First-principles data

Task: estimate the DFT-HSE06 result for monoclinic Si₄Te₅Se₃ (space group P2₁/c, #14).
Answer: calculated min. direct gap 2.23 eV

Task: estimate the DFT-PBEsol result for NaCl-type PaAs.
Answer: modulus of elasticity in shear 57 GPa and modulus of elasticity 148 GPa

Task: estimate the the study of a defect in HSE06 (on r2SCAN+rVV10's structures) result for a H interstitial (Hᵢ) in monoclinic GaYCaGeO₆ (space group Pc, #7).
Answer: interstitial H donor level below the CBM (HSE06) 0.34 eV, acceptor transition level of the defect above the valence band maximum (HSE06) 4.86 eV and deepest defect transition level measured from the nearer of the VBM and CBM (HSE06) 0.34 eV

Q: What does DFT-r2SCAN give for tetragonal Au₂Ir₂Cr₃ (space group P4/mmm, #123)?
A: The ρ is 14.93 g/cm^3, the energy relative to competing phases is 38 meV atom⁻¹, the cohesive energy is 4.66 eV per atom and the D(E_F) is 0.78 per eV per atom.

Task: estimate the DFT-r2SCAN result for monoclinic DyCaCsSe₃ (space group P2₁/c, #14).
Answer: ρ 5.18 g/cm^3

Task: estimate the DFT-r2SCAN result for the (100) surface of Sr2TiGeO6 (space group P4/mmm).
Answer: surface energy per unit area 1.2 J/m2

Task: estimate the a hybrid's calculation of manganese's light (HSE06 ΔSCF on r2SCAN+U's structure, scaled to measurement) result for tetragonal Hf₂MgSrO₆ (space group P4₂/nmc, #137).
Answer: Mn²⁺ emission energy 2.4 eV

Task: estimate the DFT-r2SCAN result for Fe6RuRh (space group Pmma) (remark: the magnetic order is undecided).
Answer: maximum magnetic moment on an individual atom 3.02 Bohr magnetons, magnetisation μ_0M 2.05 T, modulus of the electron spin polarization P(E_F) 38 % and ferromagnetic stabilization energy relative to the lowest competing magnetic order 3 meV per magnetic atom

Task: estimate the an estimate of Ce³⁺'s light (r2SCAN+U ΔSCF and a learned potential's force constants, scaled to measurement) result for monoclinic La₄Si₂O₈NF (space group P2₁, #4).
Answer: est. Ce(III) 5d-to-4f transition energy in emission 2.48 eV

Task: estimate the DFT-r2SCAN result for ScMoGe (space group Pnma).
Answer: ρ 6.77 g/cm^3, energy relative to competing phases -5 meV atom⁻¹, cohesive energy 5.12 eV per atom and D(E_F) 0.45 per eV per atom

Q: What does DFT-r2SCAN give for monoclinic SnGeO₄ (space group P2/c, #13)?
A: The heat of formation is -1.8 eV per atom.

Q: What does derived from HSE06, and from the study of a defect (r2SCAN, against HSE06's band edges) give for a H interstitial (Hᵢ) in pseudowollastonite-type SrSiO₃?
A: The E_form(H⁺) at the H donor level is 2.17 eV.

Q: What does DFT-r2SCAN give for Ca2Ta6C7 (space group P-3m1)?
A: The average volume per atom is 13 Å3/atom.

Q: What does DFT-r2SCAN give for triclinic Lu₇TlGe₄O₂₀ (space group P1, #1)?
A: The ρ is 7.66 g/cm^3, the energy relative to competing phases is 30 meV atom⁻¹ and the cohesive energy is 6.16 eV per atom.

Task: estimate the HSE06+D3 result for AgCuCdGeS4 (space group I-4).
Answer: average volume per atom 21 Å3/atom

Q: What does r2SCAN+D4 give for rhombohedral Sb₄Te₃ (space group R3̄m, #166)?
A: The ρ is 6.37 g/cm^3, the energy relative to competing phases is 2 meV atom⁻¹ and the D(E_F) is 0.04 per eV per atom.